formula  space group  system  method  remark  result  measured
tetradymite-type Sb2SeTe2  R-3m  +2.25% uniaxial strain along [11-20]  SevenNet-0+D3(BJ) (machine-learned potential)  without LO-TO splitting  highest optical phonon frequency at Γ 174 cm⁻¹  unstrained Sb2SeTe2 (rhombohedral tetradymite-type, R-3m): highest zone-centre phonon 168 cm⁻¹ (300 K, polarised micro-Raman)
cubic BaTiO3  Pm-3m  -  PW91  -  calculated E_g 1.7 eV  band gap 3.41 eV (thermal gap from high-temperature equilibrium conductivity (above 600 C), conductivity minimum vs PO2)
1T-hafnium diselenide  -  -  optB88-vdW  -  arithmetic mean of the Voigt and Reuss shear moduli 22.44 GPa; isotropic Young's modulus in the Voigt–Reuss–Hill (VRH) scheme 55.15 GPa; elastic modulus C11 117.3 GPa; elastic modulus C12 24.29 GPa; elastic modulus C13 9.20 GPa  -
orthorhombic ScZrVMn  Pmmm, orthorhombic  +2.25% shear strain between [100] and [010]  PW91  not the ground state  net magnetization 1.0 μB per atom  -